crystal  symmetry  system  observed  functional  remark  volume [Å³/atom]
Y2NiZnSi2  Pmm2  -  -  PET-OMat-S (machine-learned potential)  -  19.0
La2CuZn  Pmm2  -  -  mBEEF  -  24.3
Ta3In  P63/mmc  -  -  r2SCAN  -  18.8
SrCaBi2F10  C2  -  -  PET-MAD-S 1.6+D3(BJ) (machine-learned potential)  -  13.7
CsCo2P2  I4/mmm  +1.6% uniaxial strain along [001]  -  HSE06  -  19.5
InGaPSb  R3m  +2.4% uniaxial strain along [0001]  -  optB88-vdW  -  29.2
AgGaSSe  R3m  -  -  r2SCAN+D3(BJ)  -  23.6
Co3IrNi  Cm  -  -  r2SCAN  -  11.6
HfSe2  R-3m  -1.5% biaxial strain in the (0001) plane  -  LDA  -  23.6
rock-salt InSe  -  +0.75% biaxial strain in the (001) plane  -  optB88-vdW  doubtful: the k-mesh, or the interpolation on it, may be too coarse  26.6
MgZr2Ir3  P4/mmm  -  -  PET-OMAD-S (machine-learned potential)  -  16.7
Fr2Ag3I2Br3  C2/m  -  -  PBEsol  -  35.1
SrMg2Cu2  I4/mmm  -  -  MACE-MPA-0 (machine-learned potential)  -  22.5
In3AlAs2Sb2  Pmm2  +1% uniaxial strain along [010]  -  PET-OMAD-S (machine-learned potential)  -  30.0
HfTiSn2C4  P3m1  -  -  r2SCAN  -  15.3
WTaTiC3  P-6  -  -  PET-OMat-S (machine-learned potential)  -  10.9
Pt3Ag  P-6m2  -  Pt3Ag (Pm-3m): volume = 14.83 Å³/atom (diffraction)  PBEsol  -  15.4
fluorite-type SrCl2  Fm-3m  -  volume = 28.30 Å³/atom (diffraction)  PET-OMat-S (machine-learned potential)  -  29.1
Ge2N2O  Cc  -  Ge2N2O (Cmc21): volume = 13.68 Å³/atom (diffraction)  r2SCAN+D3(BJ)-ATM  -  13.1
CsNa2YCl6  R3  -  -  HSE06  -  30.4
Zr2TiAu  P4/mmm  -0.8% biaxial strain in the (100) plane  -  EAM (force field)  -  20.8
Ge2Si3C3  Pm  -  -  PET-OMat-S (machine-learned potential)  -  13.3
MgO  Fm-3m  +2% uniaxial strain along [001]  unstrained MgO (Fm-3m): volume = 9.34 Å³/atom (diffraction)  rigid-ion Morse (force field)  -  9.6
Rb2KIrBr6  Fm-3m  -  -  PBE0-1/3  -  34.8
AsNO  I212121  -  -  vdW-DF2  -  16.1
NbTiAl10  P312  -  -  PBEsol  -  16.0
Ti3Ni  Pm-3n  -  -  PET-OMat-S (machine-learned potential)  -  15.0
Hf5GaN4  I4/m  at 6 GPa  -  PBEsol  -  12.5
Rb3NaCuI5  Imm2  -  -  HSE06  -  40.5
BaSrNi2O6  Fm-3m  -  -  TM  doubtful  11.5
Sc4As3Se  Pm-3m  -  -  optB86b-vdW  -  20.2
MgZn4O5  I4/mmm  -  -  rigid-ion Morse (force field)  -  9.1